First-principles data

PBEsol+D3(BJ) gives Nowotny–Juza lithium zinc phosphide a directionally averaged hole effective mass (harmonic mean) of 0.224 m0.

r2SCAN gives Al3AsP2 (P3m1, trigonal) an average volume per atom of 21.3 A^3/atom.

PBEsol predicts that Re3Ga (Pm-3n) has a density of electronic states g(E) within roughly 0.2 eV on either side of the Fermi level of 0.760 states/eV per atom, a G_H of 100.6 GPa, a Young's modulus (Voigt–Reuss–Hill average) of 272.4 GPa, an elastic constant C11 of 533.2 GPa, an elastic constant C12 of 199.0 GPa and an elastic constant C44 of 70.76 GPa.

Experimentally, unstrained ZnO (P63mc) has a volume of 11.90 Å³/atom (298 K, diffraction). PBE predicts that zinc oxide (F-43m, cubic) ((001) in-plane biaxial strain of -0.75%) has an average volume per atom of 12.3 A^3/atom.

PBE gives strontium magnesium nitride (SrMg2N2) (P-3m1, trigonal) (+1.6% biaxial strain parallel to (0001), zero out-of-plane strain) an effective mass of electrons of 0.15 m0.

TASK predicts that zinc blende aluminum arsenide (uniaxially strained by -1% along [111]) has a directionally averaged hole effective mass (harmonic mean) of 0.301 m0.

PET-OMat-S (machine-learned potential) gives scandium gallium aluminum nitride (ScGa2AlN4) (P-42m, tetragonal) a formation enthalpy of -0.96 eV/atom.

PBE gives Si2As2O (Cmc21) an effective mass of electrons of 0.43 m0.

As measured, GaAs (F-43m) has a volume of 22.59 Å³/atom (diffraction). WC gives zinc blende gallium arsenide (F-43m, cubic) an average volume per atom of 23.2 A^3/atom.

SevenNet-0 (machine-learned potential) predicts that intermetallic TaRu2Al (P4/mmm, tetragonal) has a bulk modulus B of 250 GPa.

Experiment gives BN (hexagonal, AA' stacking, P63/mmc) a highest zone-centre phonon of 1366 cm⁻¹ (Raman spectroscopy). rev-vdW-DF2 gives boron nitride (Fmm2, orthorhombic) (remark: without LO-TO splitting) a highest Γ-point phonon frequency of 1347 cm^-1.

GFN1-xTB (tight binding) gives AsB3N2 (I-4m2, tetragonal) (uniaxially strained by -3% along [100]) an average volume per atom of 8.1 A^3/atom.

PET-OMat-S (machine-learned potential) gives alpha-copper gallium oxide a mean κ_lat (T = 300 K) of 18.27 W m⁻¹ K⁻¹, an in-plane (⊥ c) lattice thermal conductivity at 300 K of 13.18 W m⁻¹ K⁻¹, a lattice thermal conductivity parallel to c (300 K) of 28.45 W m⁻¹ K⁻¹ and an average κ_L at 300 K (isotopically pure) of 18.53 W m⁻¹ K⁻¹.

r2SCAN gives intermetallic AgMo3 (P4/mmm, tetragonal) (remark: without LO-TO splitting) a highest Γ-point phonon frequency of 259 cm^-1.

PBEsol predicts that antifluorite dimagnesium carbide has an average volume per atom of 13.3 A^3/atom.

Experiment gives unstrained GaN (P63mc) a band gap of 3.39 eV (300 K). HSE06@PBE gives wurtzite gallium nitride (+1.6% biaxial strain parallel to (11-20), zero out-of-plane strain) a calculated bandgap of 2.86 eV.